DFT results

| Compound | Symmetry | System | observed | Theory | Remark | Result |
|---|---|---|---|---|---|---|
| GdGaO3 (gadolinium orthogallate) | R-3c, no. 167 | - | - | r2SCAN meta-GGA | - | atomic volume 11.1 Å^3/atom |
| In2Al2N3As | C2, no. 5 | - | - | PET-OMAD-S (machine-learned potential) | - | formation energy -0.47 eV per atom |
| SrLuAuSTe2 | Cmcm, no. 63 | - | - | DFT (PBEsol) | - | atomic volume 25.9 Å^3/atom |
| In2Ga2N3As | Pmm2, no. 25 | - | - | BEEF-vdW | - | mean density of states in a window of roughly ±0.2 eV centred on E_F 0.120 states/eV per atom |
| CsRbCaCl4 | I4mm, no. 107 | +2.4% (001) biaxial strain | - | r2SCANh+SOC | - | calculated lowest direct band-gap energy E_dir 6.337 eV |
| orthorhombic perovskite strontium zirconium trioxide | Pnma, no. 62 | +2% (001) biaxial strain | - | r2SCAN meta-GGA | without LO-TO splitting | maximum zone-center phonon frequency (no LO-TO splitting) 764 cm⁻¹ |
| CdS (cadmium monosulfide) | P3121, no. 152 | - | CdS (F-43m): volume 24.81 Å³/atom (diffraction) | DFT (PBEsol) | doubtful: the cell may not be fully relaxed | atomic volume 22.0 Å^3/atom |
| AgAl7 | P4/mmm | - | - | r2SCAN meta-GGA | - | cell parameter a 4.006 Å; unit-cell parameter c 8.032 Å; crystallographic density D_x 3.822 g/cm3; average nearest-neighbor distance 2.832 Å |
| B2NAs | P-4m2, no. 115 | uniaxial ε_[001] = +1.6%, ε_⊥ = 0 | - | HSE06 hybrid DFT | - | calculated lowest direct band-gap energy E_dir 0.714 eV; elastic strain energy 3.397 meV/atom; σ_uniaxial (tensile > 0) 7.436 GPa |
| PtN2O2 | R-3m, no. 166 | +4.5% equibiaxial strain in (0001), other strain components zero | - | DFT-LDA | doubtful: it relaxed to a cell whose proportions differ from the given one's by over 8% | elastic strain energy 43.75 meV/atom; ⟨σ_∥⟩ (tension positive) 11.51 GPa |
| Cs2MgI3Cl | Immm, no. 71 | - | - | DFT (PBEsol) | - | Debye temperature from elastic constants 113.7 K |
| MnCuPt8 | P4/m, no. 83 | - | - | DFT (PBEsol) | not the ground state | incompressibility 254 GPa |
| Ba4AsSe2Br | P2/m, no. 10 | - | - | PET-MAD-S 1.6+D3(BJ) (machine-learned potential) | - | Hill shear modulus 20.81 GPa; Young's modulus (Voigt–Reuss–Hill average) 52.24 GPa; VRH Poisson's ratio 0.255; v_L (polycrystal) 3.599 km/s; speed of sound (shear waves, polycrystal) 2.064 km/s; Debye temperature from elastic constants 205.5 K |
| NbWIr2 | Pmmm | - | - | OFR2 | - | atomic volume 15.2 Å^3/atom |
| CdHgSSe | P3m1 | - | - | PET-OMat-S (machine-learned potential) | - | elastic stiffness c44 13.62 GPa; VRH Poisson's ratio 0.349; v_L (polycrystal) 3.277 km/s; speed of sound (shear waves, polycrystal) 1.577 km/s; Debye temperature from elastic constants 172.9 K |
| PbCuAgGeS3Se | P1, no. 1 | - | - | WC | - | hole effective mass (harmonic mean over directions) 1.012 m0 |
| Ag2Tl | Cm, no. 8 | - | - | r2SCAN meta-GGA | without LO-TO splitting | maximum zone-center phonon frequency (no LO-TO splitting) 152 cm⁻¹ |
| Ge3Te4 | R-3m, no. 166 | - | - | HSE06 hybrid DFT | doubtful | mean density of states in a window of roughly ±0.2 eV centred on E_F 0.515 states/eV per atom |
| VIr2Zn | P4/mmm, no. 123 | +2% equibiaxial strain in (001), other strain components zero | - | r2SCAN meta-GGA | - | minimum optical phonon frequency ω_min at the Γ point (imaginary modes negative) 75.26 cm⁻¹ |
| BaSr4N2Se2 | C2/m, no. 12 | - | - | DFT (PBEsol) | - | speed of sound (shear waves, polycrystal) 2.099 km/s; Debye temperature from elastic constants 234.4 K |
| YNi3Ag2 | P6/mmm, no. 191 | - | - | r2SCAN+rVV10 | - | formation energy -0.04 eV per atom |
| SrNiTeO6 | P312, no. 149 | - | - | DFT (PBEsol) | - | formation energy -1.57 eV per atom |
| Ga2NAs | R3m, no. 160 | under 3 GPa | - | r2SCAN meta-GGA | - | atomic volume 16.3 Å^3/atom |
| Zr2Ni2Si | Immm, no. 71 | - | - | PET-OMat-S (machine-learned potential) | - | atomic volume 15.6 Å^3/atom |